Computed values

| crystal | space group | system | theory | remark | result | experiment |
|---|---|---|---|---|---|---|
| 3R-MoSSe | R3m | sheet, 4 layers | LDA | - | computed band-gap energy 0.0 eV | MoSSe (P3m1): optical gap 1.78 eV (film, 1 layer, 0 K, photoluminescence of the neutral exciton) |
| MoSeTe | Pnma | nanosheet, 3-layer slab | PBE+D3(BJ) | - | vacuum work function 4.6 eV | - |
| Na4PdPtAs4 | C2/m | - | r2SCAN | - | N(E) within ~0.4 eV of E_F 0.159 states/eV per atom | - |
| Mn2As (dimanganese arsenide) | - | (100) thin film, thickness ≈ 7 Å, Fe substituted for the outermost Mn | PW91 | - | computed band-gap energy 0.0 eV | - |
| TiZrN2 (110) | P4/mmm | slab thickness = 6.6 Å | PBEsol | doubtful | N(E) within ~0.2 eV of E_F 0.429 states/eV per atom | - |
| Au2InSb (100) | P21/m | slab thickness = 11.2 Å | PBE | doubtful | N(E) within ~0.2 eV of E_F 0.379 states/eV per atom | - |
| TaNbGeSe | P1 | - | PBE | - | volume per atom 18 A^3/atom | - |
| fcc barium metal (111) | - | slab thickness = 10.7 Å | LDA | - | vacuum work function 2.6 eV | Ba (Im-3m): work function 2.52 eV (approximate, photoelectric threshold) |
| CdHgSb2S4Cl2 | Pmn21 | - | LAK | - | directional harmonic mean hole mass ⟨1/m_h*⟩⁻¹ 1.280 m_e | - |
| Sc2InN3 | C2/m | - | MACE-MPA-0 (machine-learned potential) | - | volume per atom 12 A^3/atom | - |
| HfSSe | C2/m | nanosheet, 3-layer slab | r2SCAN+D3(BJ) | - | directional harmonic mean hole mass ⟨1/m_h*⟩⁻¹ 0.227 m_e | - |
| monoclinic GaAlO3 (100) | C2/m | slab thickness = 11.8 Å | PBEsol | - | ionization potential (IP) 7.2 eV | - |